First-principles data

compound & symmetry & case & method & remark & result & lab value \\
\hline
BaNi$_{2}$Si$_{2}$ & I4/mmm, No. 139 & - & r²SCAN & - & calculated band-gap energy 0.00 eV & - \\
Cu3 Ga4 Nd1 O12 & Im-3, No. 204 & - & r2SCAN+U & - & rigidity modulus 116 GPa; E 295 GPa & - \\
SrAgGe2 & Pnma & - & Meep, on r2SCAN & - & wire-grid PER at 365 nm 31.3 dB; pass-axis transmittance of the wire grid at 365 nm 65 % & - \\
IrTaO$_{4}$ & I4$_{1}$md, No. 109 & - & Boltzmann equation in r2SCAN & - & ratio of coherence conductivity κ$_{c}$ to total lattice thermal conductivity κ$_{L}$ at room temperature (BTE with the r2SCAN functional) 3.20 %; lattice thermal conductivity anisotropy ratio κ$_{max}$/κ$_{min}$ at room temperature (BTE, r2SCAN) 1.13; lattice thermal conductivity along the least conductive direction at room temperature (BTE, r2SCAN) 12.73 W/(m·K); average phonon linewidth-to-frequency ratio at room temperature from the Boltzmann transport equation with r2SCAN 1.22 %; isotropic average of the lattice thermal conductivity tensor at room temperature (Boltzmann transport, r2SCAN meta-GGA) 13.86 W/(m·K); r²SCAN κ$_{l}$,avg at room temperature and grain size d = 20 nm 4.53 W/(m·K) & - \\
(010)-oriented BiVO$_{4}$ surface & Pbcn, No. 60 & - & r2SCAN+rVV10 & - & surface energy σ 0.50 J m⁻² & - \\
hcp Dy & P6$_{3}$/mmc, No. 194 & - & r²SCAN & - & rigidity modulus 29 GPa; E 71 GPa & shear modulus = 24.7 GPa (α, hcp, 300 K), Young's modulus = 63.06 GPa (A3 (hcp)) \\
La5AsS4 & I4/mmm & - & r2SCAN, from the Fermi surface & - & mean intraband plasma frequency 4.63 eV & - \\
Hf$_{3}$C$_{2}$N & P-3m1, No. 164 & - & the Boltzmann equation for a metal (on r2SCAN's electron-phonon coupling, with PBEsol's spin-orbit correction) & - & electron mean free path λ at room temperature (r2SCAN, with any SOC correction) 16.0 nm; electron-phonon resistivity ρ$_{e}$-ph at room temperature 10.42 μΩ·cm; ρ(300 K) for 8 nm × 8 nm wire (r2SCAN, SOC-corrected where applicable) 26.0 μΩ·cm; Drude relaxation time at room temperature (r2SCAN, with any spin-orbit correction) 15.8 fs; resistivity along the most resistive direction divided by that along the least resistive (r²SCAN, any spin-orbit correction included) 1.76; r2SCAN electron-phonon resistivity at room temperature in the lowest-resistivity direction, including any SOC correction 8.92 μΩ·cm & - \\
Ca$_{2}$VO$_{3}$ & C2/m, No. 12 & temperature: 300, grain: 20 & r2SCAN+U & without scattering by spins & largest eigenvalue of κ$_{lat}$ (r2SCAN+U, phonon BTE, T = 300 K) 21.58 W/(m·K); average lattice thermal conductivity of the isotopically pure crystal at room temperature (BTE, r2SCAN+U) 20.62 W/(m·K); BTE-calculated LTC along the a axis at room temperature using r2SCAN+U 21.50 W/(m·K); b-axis κ$_{L}$ at room temperature from the phonon BTE with r2SCAN+U 19.78 W/(m·K); κ$_{L}$ along c at room temperature (r2SCAN+U, phonon BTE) 20.13 W/(m·K) & - \\
cordylite-(Ce) NaBaCe$_{2}$(CO$_{3}$)$_{4}$F & - & - & r2SCAN+U & the magnetic order is undecided & maximum local magnetic moment 0.94 Bohr magnetons; spontaneous magnetization 0.09 T; E(lowest non-FM order) − E(FM) 0.0 meV per magnetic atom & - \\
WNCl3 & P-1 & - & the Bethe-Salpeter equation for an X-ray absorption spectrum (on r2SCAN's bands) & at one of N's 2 sites & X-ray absorption cross section at the first maximum of the nitrogen K edge from the Bethe–Salpeter equation 3.20 Mb & - \\
SnV$_{6}$O$_{12}$ & R-3, No. 148 & - & r2SCAN, with independent particles & - & film k at 248 nm 0.86; film refractive index at 248 nm 2.91 & - \\
h-GaTe & - & - & r2SCAN+rVV10 & - & volume per atom 30.4 Å³ per atom & GaTe (C2/m): volume = 29.94 Å³/atom (diffraction) \\
Sr2GeS4 & P21/m & (011) surface & r²SCAN & - & surface energy σ 0.32 J m⁻² & - \\
CsAgThS$_{3}$ & Cmcm, No. 63 & - & Slack's formula on r2SCAN+rVV10's elastic constants & - & Slack-model lattice thermal conductivity κ$_{L}$ at room temperature 2.6 W/(m·K) & - \\
O9 S2 U1 & P-1, No. 2 & - & r2SCAN+rVV10 & - & rigidity modulus 18 GPa; E 45 GPa & - \\